Computed values

When the (001) surface plane of Nb$_2$TiSi$_6$ (space group C222) (6.6 Å film) is calculated with HSE, the work function is 3.96 eV.
In the lab, undoped HfS2 (P-3m1) shows a band gap of 2.06 eV (20 K, transmittance and thermoreflectance). We ran r²SCAN on manganese at the hafnium position (Mn$_{Hf}$) in CdI2-type HfS$_2$ (1 in 9) and found that its calculated widest gap near the Fermi level is 0.738 eV and its calculated gap between filled and empty levels is 0.738 eV.
When Rb3K2CuP2 (space group R-3m) is calculated with r²SCAN, the elastic constant C44 is 5.19 GPa, the Poisson's ratio (Hill average) is 0.297, the longitudinal speed of sound in a polycrystal is 3.303 km/s, the transverse speed of sound in a polycrystal is 1.775 km/s and the elastic Debye temperature is 188.2 K.
When bromine at the sulfur position (Br$_{S}$) (next to 3 Nb) in PtNbS$_4$ (space group P$\bar{3}$m1) (1 in 16) is calculated with rVV10, the density of states within about 0.4 eV of the Fermi level is 0.348 states/eV per atom.
We ran optPBE-vdW on Cl substituting for Se (site 1 of 8) in a sheet of Hf3Ti2Se8Te2 (1 in 16) and found that its work function is 5.20 eV.
We ran r²SCAN on the (11$\bar{2}$0) surface plane of Al$_3$GaN$_3$As (space group P3m1) (4.9 Å film) and found that its surface energy is 1.03 J/m².
When a neutral missing selenium atom (V$_{Se}$) (site 4 of 4) in PtHf$_3$Se$_8$ (space group P$\bar{3}$m1) (36-atom cell, from the pure elements) is calculated with r²SCAN (remark: doubtful: it includes the strain energy of another functional's geometry), the formation energy is 3.97 eV.
We ran WC on the (001) surface of SbVO4 (space group P21/c) (5.2 Å film) (remark: not the ground state) and found that its ionization potential is 6.28 eV.
When the (100) surface plane of Rh$_5$Ru$_4$ (space group I4/mmm) (8.0 Å film) is calculated with HSE, the calculated band gap is 0.00 eV.
We ran r2SCAN+SOC on the (110) surface plane of BiZnCu (space group F$\bar{4}$3m) (8.7 Å film) (remark: doubtful: it includes the strain energy of another functional's geometry) and found that its surface energy is 0.42 J/m².
We ran r2SCAN+rVV10 on neutral vanadium on the nickel site in GaNiV (space group I4mm) (27-atom cell) (remark: doubtful) and found that its density of states within about 0.4 eV of the Fermi level is 0.658 states/eV per atom, its spin polarisation near the Fermi level is -5.05 %, its net spin moment of the cell is 3.675 μB and its largest spin moment on one atom is 1.619 μB.
We ran r²SCAN on AlWO$_4$ (space group P$\bar{3}$m1) and found that its formation energy is -2.20 eV per atom.
When nickel at the cobalt position (Ni$_{Co}$) in a sheet of CoO$_2$ (1 in 12) is calculated with HSE (remark: doubtful: it includes the strain energy of another functional's geometry), the substitution energy is 0.53 eV.
We ran r²SCAN on Co$_2$WMnTi$_8$ (space group C2/m) and found that its density of states within about 0.4 eV of the Fermi level is 1.202 states/eV per atom.
When TiZrHf$_4$S$_2$Se$_{10}$ (space group P1) is calculated with LDA (remark: doubtful: it includes the strain energy of another functional's geometry), the energy of mixing from Hf2TiSSe5 and Hf2ZrSSe5 in the Cm structure is 1.454 meV/atom.
We ran r2SCAN+rVV10 on Al$_4$RuOs (space group Pmc2$_1$) (remark: doubtful: it includes the strain energy of another functional's geometry) and found that its formation energy is -0.59 eV per atom.